Calculated properties

Compound & Space group & Case & measured & Functional & Result \\
\hline
Cu$_{2}$CdGeS$_{4}$ & I-42m & - & Cu2CdGeS4 (orthorhombic wurtzite-like, Pmn21): band gap = 2.05 eV (quoted from earlier experiment) & TASK & calculated minimum vertical band gap 1.268 eV \\
ordered In$_{0.25}$Ga$_{0.5}$Al$_{0.25}$Sb & P-42m & (001) in-plane biaxial strain of +2%, no out-of-plane cell relaxation & - & DFT-HSE06 & calculated minimum vertical band gap 0.445 eV; strain energy 8.495 meV/atom; half-trace of the in-plane stress tensor (compression negative) 2.136 GPa \\